Ag2BiCs2K2Sb (Pm, monoclinic) by DFT (PBE) -> formation energy per atom -0.36 eV per atom
cubic aluminium nitride (F-43m, cubic), (110) facet, t_film = 9.3 Å by DFT (PBE) -> electron affinity (EA) 3.11 eV; vs observed: AlN (wurtzite, P63mc): electron affinity = 1.9 eV (298 K)
AgAu2Cu2PdSn2 (Pm, monoclinic) by WC -> DOS within ~0.4 eV of EF 0.316 states/eV per atom, mixing energy relative to Pd3AgCu2Sn2 and Au3AgCu2Sn2 in the Pm structure -8.055 meV atom⁻¹
Sn5Ge11 (Pmm2), As substituting for Ge (site 3 of 7), 9.09% As by DFT (LDA) (remark: doubtful) -> DOS within ~0.4 eV of EF 0.191 states/eV per atom
α-magnesium dihydride (P4_2/mnm, tetragonal), (001) facet, t_film = 9.0 Å by rev-vdW-DF2 -> ionization potential (IP) 5.66 eV
SiSe2 (C2/c), Al substituting for Si, 1 in 12 by PBE+D3(BJ) -> length of lattice vector a 11.35 Å, b lattice parameter 5.674 Å, cell parameter along the c axis 5.847 Å, average distance from the dopant site to its 4 nearest neighbors 2.399 Å, ΔV_atom/V_atom -0.341 %
CHfNNb (R3m, rhombohedral), neutral Hf vacancy (V_Hf), 28-atom supercell by LAK -> DOS within ~0.4 eV of EF 0.234 states/eV per atom
dhcp aluminium, neutral Al vacancy (V_Al) (site 2 of 2), 48-atom supercell by r2SCAN+D4 -> DOS within ~0.4 eV of EF 0.353 states/eV per atom
tantalum mononitride, film with its surfaces parallel to the (11-20) planes, about 7 Å thick, with vanadium in place of the outermost tantalum by DFT (PBEsol) -> E_vac − EF 4.09 eV
Al2S6Zn3 (R3, rhombohedral), In replacing Zn (In_Zn), 1/9 substitution by DFT (PBEsol) -> length of lattice vector a 6.563 Å, cell parameter along the c axis 18.41 Å, average distance from the dopant site to its 4 nearest neighbors 2.612 Å, ΔV_atom/V_atom 3.059 %
As2BeSn (R3m, rhombohedral), Sb replacing Sn (Sb_Sn), 1/7 substitution by DFT (PBE) -> length of lattice vector a 4.006 Å, cell parameter along the c axis 19.90 Å, average distance from the dopant site to its 4 nearest neighbors 2.681 Å, ΔV_atom/V_atom 0.485 %
CdInO4Sc (R3m, rhombohedral) by SevenNet-l3i5+D3(BJ) (machine-learned potential) -> bulk modulus K 138 GPa
Bi4S3Te3 (Cm, monoclinic) by DFT (LDA) -> theoretical smallest direct gap 0.322 eV; vs observed: Bi2Te1.5S1.5 (alloy, R-3m): band gap = 0.2 eV (ARPES at 10-80 K)
Ca4SeTe3 (Pm-3m, cubic) by DFT (PBEsol) -> density ρ 4.320 g cm⁻³, mean NN distance 3.103 Å, length of lattice vector a 6.207 Å, average distance d_avg from Te to the 6 nearest atoms 3.103 Å, average distance d_avg from Se to the 6 nearest atoms 3.103 Å
BeCdSeTe (P3m1, trigonal), Sb replacing Se (Sb_Se), Sb doping level: 11.1% by DFT (PBEsol) (remark: doubtful: the moment doesn't fit the electron count, so bands are partly filled on this k-mesh) -> theoretical widest band gap in the vicinity of the Fermi level 0.909 eV, theoretical gap between the highest occupied and lowest unoccupied levels 0.000 eV
trivanadium tetrasulfide (P6_3/m, hexagonal), (0001) facet, t_film = 4.8 Å by DFT (r2SCAN) -> DOS within ~0.2 eV of EF 0.623 states/eV per atom
CaF4Hg (Cmmm, orthorhombic) by rSCAN -> theoretical smallest direct gap 3.141 eV
B2 RuZr (Pm-3m, cubic) by DFT (PBEsol) -> DOS within ~0.4 eV of EF 0.358 states/eV per atom, directionally averaged bare plasma frequency 4.921 eV, ρ × λ (directional average) 15.95 10⁻¹⁶ Ω m²
Al3InO8Zn2 (P1, triclinic), N replacing O (N_O) (site 1 of 8), 1/16 substitution by HSE06@PBE -> theoretical widest band gap in the vicinity of the Fermi level 1.638 eV, theoretical gap between the highest occupied and lowest unoccupied levels 1.278 eV, net spin magnetic moment per cell 1 μ_B, max. atomic spin moment ms 0.219 μ_B
AlCo2O4 spinel by DFT (PBE) -> formation energy per atom -1.52 eV per atom
zirconium mononitride (P6_3/mmc, hexagonal), neutral N vacancy (V_N), nitrogen-rich, 36 atoms/cell by DFT (PBE) (remark: doubtful: it includes the strain energy of another functional's geometry) -> defect formation energy 3.34 eV
HfN5Ti4 (R-3m, rhombohedral), O replacing N (O_N) (site 2 of 3), 1/20 substitution by r2SCAN+D3(BJ) -> DOS within ~0.4 eV of EF 0.380 states/eV per atom
MoSe2Te2W (P3m1, trigonal), Sc replacing W (Sc_W), 1/4 substitution by PBE+D3(BJ) (remark: doubtful: the moment doesn't fit the electron count, so bands are partly filled on this k-mesh) -> net spin magnetic moment per cell 0.518 μ_B, max. atomic spin moment ms 0.072 μ_B
zinc-blende tin monocarbide (F-43m, cubic) by optB88-vdW -> Voigt–Reuss–Hill shear modulus 90.37 GPa, E_VRH 214.9 GPa, second-order elastic constant C11 194.5 GPa, second-order elastic constant C12 75.50 GPa, second-order elastic constant C44 119.6 GPa, max. Γ phonon freq. (computed cell) 610.3 cm^-1